AsIn5P4 (I-4, #82), (100) surface plane, 9.3 Å film / DFT-HSE06 / theoretical smallest direct gap: 1.667 eV
Fe5Sn (P2/m, #10) / DFT-r2SCAN / theoretical band gap: 0.00 eV
AgCuGa4 (P4/mmm) / DFT-r2SCAN / volume: 17.5 Å³/atom
Cu3SbTe4 (I-42m, #121), (100) surface plane, 12.1 Å film / HISS (remark: doubtful: it includes the strain energy of another functional's geometry) / surface energy: 0.53 J/m2
AlC2Ta2Zr3 (P3m1, #156), (11-20) surface plane, 6.3 Å film / DFT-PBEsol / work function: 3.33 eV
CrCo5 (C2/m), (100) surface, 7.3 Å film / DFT-PBEsol (remark: doubtful) / mean distance to the nearest neighbour: 2.357 Å / distance between the film's outermost nuclei: 5.911 Å / shortest distance between two atoms: 2.348 Å
Al2AuCu3 (I4_1/amd, #141), (001) surface plane, 23.0 Å film / r2SCAN+rVV10 / work function: 4.69 eV
Cs4SSe4Te (Cm, #8) / MACE-MPA-0 (machine-learned potential) / bulk modulus: 12 GPa
CaCu4Zn2 (I4/mmm), (101) surface, 7.8 Å film / DFT-r2SCAN / mean distance to the nearest neighbour: 2.477 Å / distance between the film's outermost nuclei: 6.003 Å / shortest distance between two atoms: 2.357 Å
BaCaCdAs2 (Cmc21), (110) surface, 8.6 Å film / TASK / electron affinity: 1.09 eV
Sc2Ta3C4 (C2/m), neutral Ta vacancy (5-fold site), 27-atom cell, from the pure elements / mBEEF (remark: doubtful: it includes the strain energy of another functional's geometry) / formation energy: 5.27 eV
HfMg2O6Sn (R3, #146), neutral point defect Sn_Hf, 40-atom cell, from the pure elements / rev-vdW-DF2 (remark: doubtful: it includes the strain energy of another functional's geometry) / formation energy: 5.51 eV
Al3Co (P6_3/mmc, #194) / MEAM (force field) (remark: without LO-TO splitting) / highest zone-center phonon frequency: 471 cm-1
Pb6Se5Te (C2/m) / DFT-HSE06 / theoretical widest gap near the Fermi level: 0.833 eV / theoretical gap between filled and empty levels: 0.833 eV
Bi3La, (100) thin film, about 9 Å thick ({110} on the underlying tetragonal axes) / DFT-r2SCAN / density of states within about 0.2 eV of the Fermi level: 0.551 states/eV per atom
NaAg2AlF6 (R-3), Sr substituting for Na, 1 in 4 / AM05 / substitution energy: -1.80 eV
C3GeSi4 (Pmn2_1, #31) / DFT-PBEsol / formation energy: 0.11 eV/atom
InMg3Pd, (001) thin film, about 9 Å thick (on the ordered crystal's own axes), with Tl for the outermost In / DFT-HSE06 / theoretical band gap: 0.00 eV
CdS5SeZn5 (P2, #3) / r2SCAN+D3(BJ)-ATM / formation energy: -0.96 eV/atom
HgS3Te2Zn4 (R3m, #160), (11-20) surface plane, 8.1 Å film / DFT-r2SCAN / ionization energy: 5.78 eV
C2Hf3N3Zr2 (Cm, #8), neutral point defect V_Zr (next to 6 N), 30-atom cell / DFT-HSE06 / density of states within about 0.4 eV of the Fermi level: 0.165 states/eV per atom
YSiO (R-3m) / EV93 (remark: doubtful) / mean electronic relative permittivity: 9.546 / long-wavelength refractive index (mean over directions): 3.090
GePt4Si3Ti4 (R3m, #160), neutral point defect V_Si (site 3 of 3), 36-atom cell / DFT-r2SCAN / mean outward shift of the defect site's first shell of neighbours: 0.078 Å / largest shift of a host atom: 0.088 Å
V6Cr4MoIn (Immm) / r2SCAN+rVV10 / volume: 13.2 Å³/atom
CrSi2-type tantalum digermanide / DFT-PBEsol / volume: 15.8 Å³/atom; vs measured: volume 15.79 Å³/atom (diffraction)
rutile germanium dioxide, point defect Nb_Ge, 1 in 16 / DFT-r2SCAN / net spin moment of the cell: 1 μB
La2Pd4As3P (P-4m2) / r2SCAN+SOC / density of states within about 0.4 eV of the Fermi level: 0.358 states/eV per atom
CoV10 (C2/m, #12), (110) surface plane, 7.7 Å film / DFT (LDA) (remark: doubtful: it includes the strain energy of another functional's geometry) / surface energy: 3.17 J/m2
AcOBr (actinium oxybromide) (P4/nmm, #129), (100) surface plane, 8.5 Å film / HSE12 / electron affinity: 1.33 eV
YB2C (Pbam), (100) surface, 10.0 Å film / DFT-r2SCAN / mean distance to the nearest neighbour: 1.817 Å / distance between the film's outermost nuclei: 9.166 Å / shortest distance between two atoms: 1.503 Å
TaMo3Se4Te4 (P1), neutral Te-on-Se antisite (site 2 of 4), 24-atom cell, from the pure elements / r2SCAN+rVV10 / formation energy: 0.81 eV
BaPd2SrZn2 (P-3m1, #164), neutral point defect V_Pd, 24-atom cell / DFT-r2SCAN / mean outward shift of the defect site's first shell of neighbours: 0.121 Å / largest shift of a host atom: 0.121 Å